First-principles data

Calculations on Bi1 O5 Sr1 V1 (space group P1̄) with PET-OMat-S+D3(BJ) (machine-learned potential) yield an atomic volume of 16 Å3/atom.

Calculations on Mg2CuAl (space group P4mm) with MACE-MPA-0 (machine-learned potential) yield an atomic volume of 18 Å3/atom.

Calculations on Ca3 Ga4 Si2 (space group C2/m) with r2SCAN+D3(BJ)-ATM yield an atomic volume of 22 Å3/atom.

With DFT-LDA, we obtain for ordered Cd₀.₅Hg₀.₅O (space group R3̄m) an atomic volume of 16 Å3/atom. When Cd0.5Hg0.5O (C2/m) is measured, the volume is 15.04 Å³/atom (diffraction).

With r2SCAN meta-GGA, we obtain for Se4 Si1 Zr1 (space group I4₁/a) an atomic volume of 22 Å3/atom.

With r2SCAN meta-GGA, we obtain for orthorhombic GdMnO₃ (remark: not the ground state) an atomic volume of 11 Å3/atom. As measured, it has a volume of 11.59 Å³/atom (diffraction).

Calculations on Sc2Pd2Pb (space group P4/mbm) with PET-OMat-S (machine-learned potential) yield an atomic volume of 20 Å3/atom.

Calculations on MgNi4P2 (space group R-3m) with SevenNet-0 (machine-learned potential) yield an atomic volume of 13 Å3/atom.

Calculations on As1 Bi1 P1 Sb1 Sc4 (space group Imma) with r2SCAN meta-GGA yield an atomic volume of 23 Å3/atom.

Calculations on Ca1 H1 P1 Zn1 (space group P6₃mc) with HSE06 hybrid DFT yield an atomic volume of 17 Å3/atom.

Calculations on Ta4WMo5 (space group P4/mmm) with r2SCAN meta-GGA yield an atomic volume of 16 Å3/atom.

Calculations on Cd2 Se3 Sn2 Te1 (space group P4mm) with SevenNet-l3i5 (machine-learned potential) yield an atomic volume of 27 Å3/atom.

Calculations on TiVO4 (space group Pmma) with GGA-PBEsol yield an atomic volume of 11 Å3/atom.

Calculations on La5 S2 Se2 Tl1 (space group Cm) with SOGGA yield an atomic volume of 27 Å3/atom.

With r2SCAN+rVV10, we obtain for Ge1 Zr2 (space group I4/mmm) an atomic volume of 20 Å3/atom.

Calculations on F6 Hg1 K1 Li1 Rb1 (space group F4̄3m) with GGA-PBEsol yield an atomic volume of 15 Å3/atom.

Calculations on Sc3InGa4O12 (space group C2/m) with HSE06 hybrid DFT yield an atomic volume of 11 Å3/atom.

With GGA-PBEsol, we obtain for Ga2 Pt3 Zn1 Zr3 (space group Amm2) an atomic volume of 17 Å3/atom.

Calculations on CaPb2SnTeS3 (space group Pm) with GGA-PBEsol yield an atomic volume of 27 Å3/atom.

With DFT-LDA, we obtain for As1 Np1 S1 (space group P4/nmm) an atomic volume of 19 Å3/atom.

Calculations on Mo3 Ti1 (space group Immm) with HSE06 hybrid DFT yield an atomic volume of 15 Å3/atom.

With GGA-PBEsol, we obtain for Ba1 La1 N1 O1 (space group R3m) an atomic volume of 19 Å3/atom.

Calculations on Hf2 Pt3 (space group Fmmm) with GGA-PBEsol yield an atomic volume of 17 Å3/atom.

With EAM (force field), we obtain for Al3 Co2 Ni1 (space group Cmmm) an atomic volume of 13 Å3/atom.